Simulation summary

compound & symmetry & system & theory & remark & theoretical E$_{g}$^dir [eV] & measured \\
\hline
(11-20)-oriented ordered AlP$_{0.25}$As$_{0.5}$Sb$_{0.25}$ surface & R3m & d$_{slab}$ = 8.2 Å & revTPSS & - & 1.265 & - \\
(11-20)-oriented ordered Ga$_{0.5}$Al$_{0.5}$Sb surface & R3m & d$_{slab}$ = 8.8 Å & PBE+D3(BJ) & - & 0.990 & - \\
(11-20)-oriented As1 I1 Mg2 surface & R3m & d$_{slab}$ = 4.4 Å & hybrid DFT (HSE06) & - & 2.853 & - \\
α-cristobalite SiO2 & P41212 & (001) surface, 8.8 Å film & PW91 & - & 4.017 & bulk SiO2 (P42/mnm): optical gap 8.75 eV (single crystal, 290 K, optical absorption threshold) \\
(101)-oriented defect stannite ZnIn$_{2}$Se$_{4}$ surface & - & d$_{slab}$ = 15.7 Å & PBE+D3(BJ) & - & 0.886 & ZnIn2Se4 (I-42m): band gap 1.82 eV (film, 293 K, optical absorption) \\
Mo1 S6 W2 & Cm & two-dimensional structure, 2L & vdW-DF-cx & - & 1.620 & - \\
ordered SnS$_{1.5}$Se$_{0.5}$ & Pm & two-dimensional structure, 4L & hybrid DFT (HSE06) & - & 1.600 & - \\
In2AlP2As & Cm & (010) surface, 8.2 Å film & PBE+D3 & - & 1.563 & - \\
(010)-oriented Ge1 O4 Ti1 surface & Cmmm & d$_{slab}$ = 16.1 Å & DFT (PBEsol) & - & 1.080 & - \\
(11-20)-oriented La1 Na1 O1 Se1 surface & R3m & d$_{slab}$ = 12.0 Å & HSE06@PBE & - & 2.618 & - \\
AlOCl & Pmmn & sheet, 3 layers & HSE06@PBE & - & 7.588 & - \\
Mg2SnSiN4 & I-4 & (100) surface, 9.5 Å film & DFT (PBE) & doubtful: the gap is so narrow that the bands may be crossed or inverted & 0.024 & - \\